DFT results

C1 Mo1 N2 Ta2 (Amm2, no. 38) by GGA-PBEsol => volume 11.2 A^3/atom
wurtzite ZnS (P63mc), at 5 GPa by GGA-PBEsol => effective mass of electrons 0.18 mₑ [experimental value: ZnS (P63mc) at ambient pressure: electron mass = 0.28 m_e (experimental value quoted from Madelung's 1992 compilation)]
rhombohedral antimony (R-3m, no. 166), (0001) plane strained biaxially by -1% by r²SCAN => orientationally averaged unscreened plasma frequency 2.274 eV, intraband plasma frequency ω_p (E ∥ ab) 2.513 eV, free-carrier plasma energy in the c direction 1.696 eV, bulk resistivity × MFP, directional mean 83.14 10⁻¹⁶ Ω m², resistivity–mean free path product in the basal plane 71.72 10⁻¹⁶ Ω m², ρλ product along [001] 122.0 10⁻¹⁶ Ω m²
Al1 As2 Ga2 Sb1 (I-4m2, no. 119) by GGA-PBE => hole effective mass (harmonic mean over directions) 0.083 mₑ
fluorite-type mercuric fluoride, uniaxial [111] strain of -2.4%, laterally clamped by HSE06@PBE => calculated E_gap 2.88 eV
half-Heusler TiPtGe by PET-OMAD-S (machine-learned potential) => longitudinal sound velocity v_l (polycrystalline) 4.799 km/s, v_t (polycrystal) 2.399 km/s, Debye temperature derived from elastic moduli 310.1 K
ordered Ge0.25Si0.75 (P3m1, no. 156), (0001) plane strained biaxially by +0.8% by GFN1-xTB (tight binding) => volume 22.8 A^3/atom
Ag1 Mo1 (P4/nmm, no. 129) by r²SCAN => resistivity–mean free path product in the basal plane 8.787 10⁻¹⁶ Ω m², ρλ product along [001] 10.48 10⁻¹⁶ Ω m²
Al3 Ni1 Rh1 Ru1 (P4mm, no. 99) by LDA => formation enthalpy -0.83 eV per atom
full-Heusler LiIrGa2, external pressure of 3 GPa by GGA-PBEsol => bulk modulus B 154 GPa
As3 Ba2 Bi1 Mg4 (Cm, no. 8) by PET-OMAD-S (machine-learned potential) => volume 28.2 A^3/atom
Ca1 Mg2 P2 (P-3m1, no. 164) by LDA => lowest zone-centre optic mode frequency (negative when imaginary) 167.6 cm^-1
B3 beryllium sulfide, uniaxial [110] strain of +1%, laterally clamped by HSE06@PBE => calculated smallest direct gap 6.762 eV
rhombohedral barium titanate, -1.5% uniaxial deformation along [0001] by GGA-PBEsol => hole effective mass (harmonic mean over directions) 1.229 mₑ, E_strain 2.431 meV/atom, σ_uniaxial (tensile > 0) -3.878 GPa
Ta3NbP4 (C2) by GGA-PBEsol => formation enthalpy -1.04 eV per atom
hcp Hf (P63/mmc), +6.75% shear strain between [1-100] and [11-20] by r²SCAN => lowest zone-centre optic mode frequency (negative when imaginary) 84.90 cm^-1
B1 In1 P1 Sb1 (P3m1, no. 156) by GW (G₀W₀@PBEsol) => calculated E_gap 0.74 eV
zinc-blende boron phosphide, (001) plane strained biaxially by -1.2% by GFN1-xTB (tight binding) => effective mass of electrons 0.52 mₑ [experimental value: unstrained BP (zincblende, F-43m): electron mass = 0.67 m_e (300 K)]
C1 Ti1 W1 (P3m1, no. 156) by GGA-PBE => volume 12.6 A^3/atom
chalcopyrite lithium gallium telluride, external pressure of 1 GPa by GGA-PBEsol => C13 30.40 GPa, C33 45.71 GPa, C44 18.59 GPa, Poisson's ratio (Voigt–Reuss–Hill average) 0.338, longitudinal sound velocity v_l (polycrystalline) 3.224 km/s, v_t (polycrystal) 1.596 km/s
hcp magnesium by GGA-PBE => lowest zone-centre optic mode frequency (negative when imaginary) 124.8 cm^-1
Ba3 Cd1 F8 (Pm-3m, no. 221) by GGA-PBEsol (remark: doubtful) => hole effective mass (harmonic mean over directions) 3.300 mₑ
TiNiSi (F-43m), -1.2% uniaxial strain along [001] by GGA-PBEsol => D_calc 5.359 g/cm^3, nearest-neighbor distance averaged over all atoms 2.384 Å, min. Ni–1NN distance 2.384 Å, largest Ni–ligand distance in the first coordination shell 2.384 Å, average lateral strain 0.341 %
alpha-boron, (0001) plane strained biaxially by -2% by GGA-PBEsol => calculated smallest direct gap 1.264 eV [experimental value: B (amorphous): smallest direct gap = 2.08 eV (298 K, onset of direct absorption, tentative assignment, 0.37 um film, optical absorption)]
cubic barium fluoride (Fm-3m, no. 225), -2.4% uniaxial deformation along [001] by GGA-PBEsol => volume 19.3 A^3/atom [experimental value: unstrained BaF2 (Fm-3m): volume = 19.86 Å³/atom (diffraction)]
cubic boron arsenide (F-43m, no. 216), (111) plane strained biaxially by -1.6% by BLYP => hole effective mass (harmonic mean over directions) 0.239 mₑ, E_strain 7.882 meV/atom, mean in-plane stress (negative in compression) -5.548 GPa
KTaO3 (Pm-3m), -3.6% biaxial strain in the (001) plane, other dimensions held by GGA-PBE (remark: doubtful) => hole effective mass (harmonic mean over directions) 1.380 mₑ
I1 K3 O1 (Pm-3m, no. 221), external pressure of 6 GPa by HSE => calculated E_gap 2.90 eV
In (I4/mmm), at 1 GPa by LDA => volume 24.1 A^3/atom [experimental value: In (I4/mmm) at ambient pressure: volume = 25.49 Å³/atom (diffraction)]
Cl3 Cs1 Zn1 (Pm-3m, no. 221) by r²SCAN => D_calc 4.021 g/cm^3, nearest-neighbor distance averaged over all atoms 2.713 Å, unit-cell parameter a 5.011 Å, mean bond length between the Zn site and its 6 nearest neighbours 2.505 Å
AlB2-type yttrium diboride by r²SCAN => volume 12.1 A^3/atom [experimental value: volume = 12.12 Å³/atom (diffraction)]
Ru1 Si1 V1 (F-43m, no. 216) by MACE-MPA-0 (machine-learned potential) => formation enthalpy -0.36 eV per atom